First-principles data

At the DSH level, PbO2 (I4/m) shows a calculated bandgap energy of 2.28 eV. As measured, PbO2 (β, P42/mnm) has an optical gap of 1.7 eV.
At the DFT (LDA) level, In3AlP4 (R3m) shows a calculated bandgap energy of 0.82 eV. Experimentally, In3AlP4 (alloy, P63mc) has a band gap of 2.05 eV (nanostructure, 300 K, cathodoluminescence).
At the DFT (LDA) level, Rb₂AsOF₅ (I4mm, No. 107) ((110) in-plane biaxial strain of +0.5%) shows a calculated bandgap energy of 3.38 eV.
At the HSE06+D3(BJ) level, SiTe (Cmc21) shows a calculated bandgap energy of 1.17 eV. Experiment gives SiTe (amorphous) an optical gap of 1.24 eV (mobility edge to mobility edge transition, pump-probe reflectivity).
At the DFT-HSE06 level, Al₂CuAgSe₄ (I4̄, No. 82) shows a calculated bandgap energy of 2.23 eV.
According to DD-RSH-CAM, ScS2 (C2/m) has a calculated bandgap energy of 2.61 eV.
At the DFT-HSE06 level, AlMg₄Ir₄B (C2/m, No. 12) shows a calculated bandgap energy of 0.00 eV.
At the HISS level, Al₅InAs₃Sb₃ (P3m1, No. 156) shows a calculated bandgap energy of 1.45 eV.